First-principles data

When B-Ta2O5 (C2/c) is calculated with GGA-PBEsol (remark: doubtful: it includes the strain energy of another functional's geometry), the formation energy is -2.8 eV per atom. Experimentally, Ta2O5 (phase not stated) has a formation enthalpy of -486 kcal/mol (298 K).
When Li₁₈Pb₅Si₃ (P3m1, #156) is calculated with r2SCAN meta-GGA (remark: doubtful: it includes the strain energy of another functional's geometry), the formation energy is -0.3 eV per atom.
We ran DFT-LDA on Hf₃W₅N₈ (Pmm2, #25) (remark: doubtful: it includes the strain energy of another functional's geometry) and found that its formation energy is -1.1 eV per atom.
When monoclinic ZrO2 (P21/c) is calculated with GGA-PBE (remark: doubtful: it includes the strain energy of another functional's geometry), the formation energy is -3.4 eV per atom. As measured, it has a formation enthalpy of -1097.5 kJ/mol (baddeleyite, 298.15 K).
When Hf₄WC₅ (R3̄m, #166) is calculated with GGA-PBEsol (remark: doubtful: it includes the strain energy of another functional's geometry), the formation energy is -0.8 eV per atom.
When Na3TaSb2O9 (P-3m1) is calculated with GGA-PBE (remark: doubtful: it includes the strain energy of another functional's geometry), the formation energy is -1.8 eV per atom.
When ZrMn₂ Laves phase is calculated with TPSS (remark: doubtful: it includes the strain energy of another functional's geometry), the formation energy is -0.2 eV per atom. As measured, it has a formation enthalpy of -66.6 kJ/mol (high-temperature drop calorimetry).
When TaCoNiSi₂ (I4̄m2, #119) is calculated with GGA-PBE (remark: doubtful: it includes the strain energy of another functional's geometry), the formation energy is -0.5 eV per atom.
We ran MACE-MPA-0 (machine-learned potential) on Ga₂AlAs₃ (I4̄m2, #119) and found that its formation energy is -0.4 eV per atom.
When KPt₂S₃ (R3̄m, #166) is calculated with rSCAN (remark: doubtful: it includes the strain energy of another functional's geometry), the formation energy is -0.8 eV per atom.
When CaAgGaSb₂ (P3m1, #156) is calculated with SevenNet-0 (machine-learned potential), the formation energy is -0.4 eV per atom.
We ran revTPSS on cubic cadmium fluoride and found that its formation energy is -2.1 eV per atom. Experimentally, it has a formation enthalpy of -700.4 kJ/mol (298 K, fluorine bomb calorimetry).
When CaAl2ZrO6 (R32) is calculated with SCAN, the formation energy is -3.5 eV per atom.
When GeSn₂ (I4̄m2, #119) is calculated with GGA-PBEsol, the formation energy is 0.0 eV per atom.
We ran GGA-PBEsol on Rb₂KVO₈ (I4̄2m, #121) and found that its formation energy is -1.4 eV per atom.
We ran MACE-MPA-0 (machine-learned potential) on PdAuSb (P4/nmm, #129) and found that its formation energy is -0.2 eV per atom.
When Hf₂RhGa (Pmmm, #47) is calculated with PET-OMat-S (machine-learned potential), the formation energy is -0.6 eV per atom.
We ran PET-MAD-S 1.6 (machine-learned potential) on h-boron nitride (initial space group P63/mmc) (remark: doubtful: it includes the strain energy of another functional's geometry) and found that its formation energy is -1.4 eV per atom. As measured, it has a formation enthalpy of -250 kJ/mol (298 K, NIST-JANAF thermochemical tables).
We ran r2SCAN meta-GGA on ordered Sn₀.₂₅Ge₀.₁₂₅Si₀.₆₂₅ (Cmm2, #35) and found that its formation energy is 0.1 eV per atom.
When NiCu₂ (C2/m, #12) is calculated with GGA-PBEsol, the formation energy is 0.0 eV per atom.
We ran GGA-PBEsol on lithium hexafluorobismuthate (LiBiF₆) (R3̄, #148) and found that its formation energy is -2.2 eV per atom.
When YTl₂GaSe₄ (P2/m, #10) is calculated with PET-OMat-S (machine-learned potential), the formation energy is -0.9 eV per atom.
When YbMg2 (P63/mmc) is calculated with r2SCAN meta-GGA, the formation energy is -0.1 eV per atom. Experimentally, it has a formation enthalpy of -40.49 kJ/mol (high-temperature drop calorimetry).
We ran GGA-PBE on 2H-gallium antimonide (starting from the wurtzite structure) and found that its formation energy is -0.1 eV per atom. Experiment gives GaSb (F-43m) a formation enthalpy of -41.9 kJ/mol.